First-principles data

[r²SCAN] alpha-niobium dioxide, (001) biaxial strain, ε = +1%: energy relative to the unstrained structure = 2.674 meV per atom, mean in-plane stress σ_∥ (positive = tensile) = 3.602 GPa
[GGA-PBEsol] ordered PbS0.4Se0.4Te0.2 (C2/m, No. 12), ε = -2.25% along [010], all other strain components zero: energy relative to the unstrained structure = 6.683 meV per atom, longitudinal stress in uniaxial tension (+) or compression (−) = -3.465 GPa
[r2SCAN+rVV10] W3FeS4 (P-1, No. 2) (remark: doubtful: it includes the strain energy of another functional's geometry): formation enthalpy = -0.54 eV/atom
[r2SCAN+rVV10] C8H5NiS5 (P21, No. 4): mean atomic volume = 13.7 Å^3/atom [observed: volume 14.36 Å³/atom (293 K, diffraction)]
[HSE06] LuAuAg (I4mm, No. 107): average DOS within approximately ±0.2 eV of the Fermi level = 0.277 states/eV per atom, mean Fermi velocity ⟨v_F⟩ = 8.019 10⁵ m/s, Hill-averaged shear modulus G_H = 42.80 GPa, Young's modulus E in the Hill approximation = 111.8 GPa, second-order elastic constant C11 = 124.0 GPa, second-order elastic constant C12 = 86.12 GPa
[HSE06] AgPtAu6 (I4/mmm, No. 139): average DOS within approximately ±0.2 eV of the Fermi level = 0.234 states/eV per atom
[TASK] Ti2SnSSe5 (P3m1, No. 156): theoretical smallest direct gap = 0.332 eV
[HSE06] Mn6CN2 (P-31m): average DOS within approximately ±0.2 eV of the Fermi level = 0.220 states/eV per atom, spin polarisation in the vicinity of the Fermi level = 87.81 %, largest atomic spin magnetic moment = 4.058 μ_B
[PBEsol+SOC] MgFeSn (P4/nmm, No. 129), up-down-up-down spin configuration: theoretical band-gap energy = 0.00 eV
[HSE06] Mo4AlGeC2 (P-6m2, No. 187): compression modulus = 222 GPa
[optB86b-vdW] TiTaCo5Pt (Pmm2, No. 25): theoretical band-gap energy = 0.00 eV
[PET-MAD-S 1.6 (machine-learned potential)] CuAl2NSe2 (I-4m2, No. 119): Hill-averaged shear modulus G_H = 46.00 GPa, Young's modulus E in the Hill approximation = 120.1 GPa, second-order elastic constant C11 = 178.8 GPa, second-order elastic constant C12 = 48.41 GPa, second-order elastic constant C13 = 81.76 GPa, second-order elastic constant C33 = 146.8 GPa